Simulation summary

Ta₄CN (P-3m1, No. 164), boron incorporated on the carbon sublattice, on 1 of 4 sublattice sites
functional: GGA-PBEsol
remark: doubtful
substitution energy: 0.44 eV

CSi3 (P3m1), neutral Si vacancy (next to 1 C), 36-atom cell
functional: GGA-PBEsol
density of states within about 0.4 eV of the Fermi level: 0.182 states/eV per atom

GaScO₃ (C2/m, No. 12)
functional: GGA-PBEsol
volume: 11.8 Å³ per atom

ZnMgO₂ (R-3m, No. 166), nitrogen incorporated on the oxygen sublattice, -1.5% (0001) biaxial strain ({111} of the parent cubic lattice), 1 out of 26 replaced
functional: GGA-PBEsol
theoretical widest gap near the Fermi level: 2.284 eV
theoretical gap between filled and empty levels: 0.000 eV
observed: ZnMgO2 (alloy, P63mc): band gap = 4.5 eV (film)

In2Ga2SSe3 (P3m1), Zn substituting for In (next to 1 Ga and 3 Se), 1 in 8
functional: GGA-PBE
remark: doubtful
net spin moment of the cell: 0.000 μB
largest spin moment on one atom: 0.000 μB

NiAs-type CuSn
functional: r²SCAN
density of states within about 0.2 eV of the Fermi level: 0.316 states/eV per atom
mean Fermi velocity: 11.95 10⁵ m/s

AuCoSi₂ (Pmc2₁, No. 26), (010) surface plane, 18.1 Å thick film
functional: GGA-PBE
density of states within about 0.2 eV of the Fermi level: 0.519 states/eV per atom

Ta₂HfC₃ (I4/mmm, No. 139), (001) surface plane, 20.2 Å thick film
functional: rev-vdW-DF2
density of states within about 0.2 eV of the Fermi level: 0.330 states/eV per atom

GaAl₃O₆ (R3, No. 146), neutral oxygen vacancy (site 1 of 2), 40-atom simulation cell, with respect to the elemental phases
functional: GGA-PBEsol
defect formation energy: 6.68 eV

LaP₅ (P2₁/m, No. 11), neutral lanthanum vacancy, 36-atom cell, La-rich growth conditions
functional: PET-OMat-S (machine-learned potential)
defect formation energy: 5.14 eV

Ta₃CN₂ (Amm2, No. 38), (010) surface plane, 13.8 Å thick film
functional: GGA-PBE
mean distance to the nearest neighbour: 2.069 Å
distance between the film's outermost nuclei: 12.88 Å
shortest distance between two atoms: 1.980 Å

ZrHf₃O₈ (Pmm2, No. 25), yttrium incorporated on the hafnium sublattice (site 1 of 2), on 1 of 6 sublattice sites
functional: B3LYP
theoretical gap between filled and empty levels: 0.000 eV
largest spin moment on one atom: 0.110 μB

Al5PAs4 (R3m)
functional: GGA-PBEsol
bulk modulus: 75 GPa

Pb₂TeS (R-3m, No. 166), oxygen incorporated on the sulfur sublattice, on 1 of 7 sublattice sites
functional: GGA-PBEsol
substitution energy: -0.41 eV

t-Te, (0001) surface plane, 7.9 Å thick film
functional: GGA-PBE
surface energy: 0.56 J/m²

GeSiN₂O (Cm, No. 8), neutral germanium vacancy, 30-atom host supercell
functional: GGA-PBE
net spin moment of the cell: 4 μB
largest spin moment on one atom: 0.399 μB

V₄TiSi₃ (I4/mcm, No. 140), (101) surface plane, 8.5 Å thick film
functional: GGA-PBE
mean distance to the nearest neighbour: 2.459 Å
distance between the film's outermost nuclei: 6.844 Å
shortest distance between two atoms: 2.391 Å

In2GaAlO6 (R-3)
functional: SevenNet-0+D3(BJ) (machine-learned potential)
elastic constant C44: 66.68 GPa
Poisson's ratio (Hill average): 0.281
longitudinal speed of sound in a polycrystal: 6.210 km/s
transverse speed of sound in a polycrystal: 3.429 km/s
elastic Debye temperature: 516.0 K

L12 AgAu₃
functional: AM05
density of states within about 0.2 eV of the Fermi level: 0.262 states/eV per atom
mean Fermi velocity: 10.59 10⁵ m/s

SbOBr (P4/nmm, No. 129), neutral antimony vacancy, 24-atom host supercell
functional: r2SCAN+D3(BJ)
remark: doubtful
net spin moment of the cell: 0.468 μB
largest spin moment on one atom: 0.049 μB

Sn₂Zn₃Ag₃ (Pmm2, No. 25), cadmium incorporated on the tin sublattice (site 2 of 2), on 1 of 8 sublattice sites
functional: GGA-PBE
density of states within about 0.4 eV of the Fermi level: 0.313 states/eV per atom

zinc-blende GaSb, (110) surface plane, 6.6 Å thick film
functional: LDA
ionization potential: 4.83 eV
observed: ionisation energy = 4.91 eV ((110) face)

GaLaSrO₄ (Imm2, No. 44), neutral strontium vacancy, biaxially strained by -1.5% in the (100) plane, cell of 35 atoms
functional: GGA-PBEsol
mean outward shift of the defect site's first shell of neighbours: 0.125 Å
largest shift of a host atom: 0.195 Å

Fe₂PCl (P4mm, No. 99), 2D slab, layer count 1
functional: GGA-PBE
density of states within about 0.2 eV of the Fermi level: 0.633 states/eV per atom
spin polarisation near the Fermi level: -6.62 %
largest spin moment on one atom: 2.173 μB